DFT results

1. TiHfCl$_6$ (No. 162): rev-vdW-DF2 ΔE$_f$ -1.9 eV per atom
2. D022 NbPd3 (I4/mmm): HSE06 volume per atom 15 Å^3/atom [observed: volume 15.01 Å³/atom (diffraction)]
3. ZnCdS$_2$ (No. 160): PBEsol ΔE$_f$ -0.7 eV per atom
4. PbCuNi$_2$ (No. 59): PBEsol volume per atom 14 Å^3/atom
5. Co$_2$AsTe$_2$, two-dimensional structure, two layers, turned 180°, Te over Te: r2SCAN+D3(BJ) N(E) within ~0.2 eV of E$_F$ 0.443 states/eV per atom, adhesion energy between the two layers 0.312 J/m^2
6. MgBaO$_4$ (No. 5): TASK (remark: doubtful) direction-averaged hole mass m$_h$ (harmonic mean) 2.467 mₑ
7. Sn$_4$MnOs (No. 97): SevenNet-0 (machine-learned potential) ΔE$_f$ 0.0 eV per atom
8. NbGeO$_4$ (No. 113), 2 + 2 superlattice: r²SCAN volume per atom 11 Å^3/atom
9. anatase (TiO$_2$): r²SCAN volume per atom 11 Å^3/atom [observed: volume 11.35 Å³/atom (298 K, diffraction)]
10. CoPt$_2$Mo (No. 63): PBEsol a-axis lattice constant 5.338 Å, length of lattice vector b 9.443 Å, cell length c 4.375 Å, mass density 16.42 g/cm³, mean NN distance 2.630 Å, mean bond length at the Mo site for 12-fold coordination 2.684 Å
11. Lu2TaNbO8 (P-1), 2 + 2 superlattice: PBEsol static relative permittivity 21
12. Ru$_3$WTa$_4$ (No. 123): OFR2 ΔE$_f$ -0.3 eV per atom
13. VSe$_2$H, two-dimensional structure, two layers, parallel, Se over V: rVV10 adhesion energy between the two layers 0.431 J/m^2
14. CsCl-type AlRh: OFR2 ΔE$_f$ -1.1 eV per atom [observed: formation enthalpy -212.7 kJ/mol (powder, direct synthesis calorimetry)]
15. NiCoSi$_2$ (No. 25), 1 + 1 superlattice: AM05 magnetic moment 0.1 μB per atom
16. InSb$_2$Te$_4$, two-dimensional structure: r2SCAN+D3(BJ) WF 4.6 eV
17. WVB$_2$ (No. 44): PET-OMat-S (machine-learned potential) volume per atom 11 Å^3/atom
18. Sn$_3$Te (No. 123): PBEsol ΔE$_f$ -0.1 eV per atom
19. Pd$_2$Ni$_2$Si (No. 65), 1 + 1 superlattice: r²SCAN mean bond length at the Ni site for 2-fold coordination 2.296 Å
20. CoIn2 (P4/mmm): HSE06 theoretical electronic band gap 0.0 eV
21. PdPtZr$_3$Hf$_3$ (No. 148), 2 + 2 superlattice: PET-OMat-S (machine-learned potential) ΔE$_f$ -0.4 eV per atom
22. NbRuCoAl (F-43m): r²SCAN magnetic moment 0.2 μB per atom
23. MoWAl10 (P312), 1 + 1 superlattice: BLYP ΔE$_f$ -0.2 eV per atom
24. Ca2Rh2SiGeN2 (P4mm), 1 + 1 superlattice: r²SCAN volume per atom 16 Å^3/atom
25. AgHf (No. 129): LDA (remark: doubtful: it includes the strain energy of another functional's geometry) ΔE$_f$ -0.1 eV per atom
26. Fe3Ni3C2 (P312), 2 + 2 superlattice: PBEsol+DMFT long-time d-shell moment in the paramagnet (maximum over sites) 1.050 μ_B, maximum short-time (τ = 0) d-shell moment 2.037 μ_B, quasiparticle mass enhancement 1/Z 2.293
27. SrNa$_2$SeS (No. 156), 1 + 1 superlattice: HSE06 direction-averaged hole mass m$_h$ (harmonic mean) 0.901 mₑ
28. NiFeTa$_3$ (No. 65), 1 + 1 superlattice: r²SCAN N(E) within ~0.4 eV of E$_F$ 0.853 states/eV per atom, spin polarization P close to the Fermi level -18.96 %, maximum local spin moment 2.335 μ_B
29. Ga$_2$CuNi$_3$Hf$_2$ (No. 156): PBEsol ΔE$_f$ -0.6 eV per atom
30. Ag₂In₂SeSTe₂ (R3m), (1+1) SL: r²SCAN mass density 5.547 g/cm³, mean NN distance 2.675 Å, a-axis lattice constant 4.430 Å, cell length c 42.89 Å, mean bond length at the Se site for 4-fold coordination 2.746 Å, mean bond length at the S site for 4-fold coordination 2.660 Å
31. SnAsSe$_3$, two-dimensional structure, two layers, parallel, Se over a deeper Se: r2SCAN+D3(BJ) WF 5.1 eV
32. LuGe (No. 63): r2SCAN+SOC volume per atom 21 Å^3/atom